ScTa2Ru3 (P4/mmm)
functional: OFR2
average volume per atom: 15.7 Å3/atom

Ti2Se3 (R-3c), +0.5% biaxial strain in the (0001) plane
functional: HSE06
remark: doubtful
computed min. direct gap: 0.963 eV

MgTaIr2 (I4/mmm)
functional: PBEsol
ρ(300 K): 12.1 μΩ-cm

KTaO3 (Pm-3m), -1.2% uniaxial strain along [001]
functional: PBEsol
average volume per atom: 12.6 Å3/atom
measured: unstrained KTaO3 (Pm-3m): volume 12.69 Å³/atom (298 K, diffraction)

intermetallic TiCuAl$_6$ (P4/mmm)
functional: PBEsol+DMFT
largest paramagnetic-state d-shell local moment at long times: 0.163 Bohr magnetons
largest instantaneous d-shell moment m$_{inst}$: 1.672 Bohr magnetons
quasi-particle mass in units of the bare band mass: 1.066

Ga$_3$BP$_4$ (R3m)
functional: r2SCAN
average volume per atom: 18.1 Å3/atom

L10 FeNi, sheared by +1.2% between the [001] and [100] axes
functional: HISS
remark: doubtful: it relaxed to a cell whose proportions differ from the given one's by over 8%
lowest zone-center optical phonon frequency (negative if imaginary): 254.7 cm^-1

Mg3Cd3Zn4Sn2 (I4/mmm)
functional: r2SCAN
DOS near E$_F$ (about ±0.4 eV): 0.320 states/eV per atom
highest Γ-point phonon frequency of the simulation cell: 220.3 cm^-1